Computed values

| compound | space group | case | functional | remark | cell volume per atom [A^3/atom] | lab value |
|---|---|---|---|---|---|---|
| In2Al2SbAs3 | P-4m2 | -1.5% [001] uniaxial strain | HSE06 hybrid DFT | - | 26.8 | - |
| Cd2PCl2 | C2/m | - | MACE-MPA-0 (machine-learned potential) | doubtful: it relaxed to a cell whose proportions differ from the given one's by over 8% | 26.1 | Cd2PCl2 (P21/c): volume 23.90 Å³/atom (diffraction) |
| NbCuNi6 | Cmmm | (001) biaxial strain, ε = -3% | GGA-PBEsol | - | 10.9 | - |
| CuGa3As2Se2 | P-4m2 | pressurized to 4.5 GPa | GGA-PBEsol | - | 20.9 | - |
| NaIrF6 | R-3 | +1.5% [1-100] uniaxial strain | GGA-PBEsol | doubtful: two programs disagree under PBEsol | 16.5 | - |
| CsAuC2 | P4/mmm | - | GGA-PBEsol | - | 29.2 | - |
| HfTaNbC3 | P3m1 | - | PET-MAD-S 1.6 (machine-learned potential) | - | 11.6 | - |
| YAgOTe | R-3m | - | HSE06 hybrid DFT | - | 20.9 | - |
| ScAlN2 | R3m | pressurized to 12 GPa | r2SCAN meta-GGA | - | 11.7 | - |
| NaAgYInI6 | R3 | -1% biaxial strain in the (0001) plane | r2SCAN meta-GGA | - | 39.6 | - |
| Cd4SSe2Te | I-42m | - | HSE06 hybrid DFT | - | 29.5 | - |
| BaRh2As | R-3m | - | SG4 | - | 21.4 | - |
| Ga2BP3 | Imm2 | - | rMS-RPBEl | - | 17.3 | - |
| RbYS2 | P6_3/mmc | - | DFT-LDA | - | 25.4 | RbYS2 (R-3m): volume 26.95 Å³/atom (302 K, diffraction) |
| PbSbNO2 | Ima2 | - | mBEEF | - | 13.5 | - |
| Al3P2As | C222 | at 3 GPa | r2SCAN meta-GGA | - | 20.6 | - |
| Ti2O | Cmcm | - | GGA-PBEsol | - | 11.7 | - |
| BiSbGeO5 | Cm | +2.4% [001] uniaxial strain | GGA-PBEsol | - | 14.6 | - |
| V3B2 | P4/mbm | - | GGA-PBEsol | - | 9.6 | volume 10.02 Å³/atom (diffraction) |
| TeSeO6 | R-3 | - | r2SCAN meta-GGA | - | 10.4 | - |
| ScPtAs | F-43m | - | TM | - | 19.0 | - |
| Fe7Al2 | P-3m1 | - | HSE12s | - | 13.6 | - |
| YGa4AlN6 | P3m1 | - | PET-OMAD-S (machine-learned potential) | - | 12.2 | - |
| Cu2ZnSiSe2Te2 | Fmm2 | - | DFT-LDA | - | 23.0 | - |
| CdHg2TeSSe | P2_1 | - | PET-MAD-S 1.6 (machine-learned potential) | - | 30.0 | - |
| AuIn2 | Fm-3m | -0.8% uniaxial strain along [111] | HSE06 hybrid DFT | - | 23.7 | unstrained AuIn2 (Fm-3m): volume 22.91 Å³/atom (diffraction) |
| TiSi2C3 | P6_3mc | +2% [0001] uniaxial strain | SOGGA11 | - | 11.4 | - |
| B11 TiAu | P4/nmm | - | GGA-PBEsol | - | 16.4 | TiAu (Pm-3m): volume 17.23 Å³/atom (diffraction) |
| cubic ScN | - | (110) biaxial strain, ε = -3% | PET-OMat-S (machine-learned potential) | - | 11.0 | unstrained ScN (Fm-3m): volume 10.94 Å³/atom (diffraction) |
| SrTiF5 | C2/c | at 6 GPa | r2SCAN+D3(BJ) | - | 12.3 | - |
| ZrTeHI | R3m | - | HSE06+D3 | - | 22.8 | - |
| Lu2SnN | R-3m | - | GGA-PBEsol | - | 18.5 | - |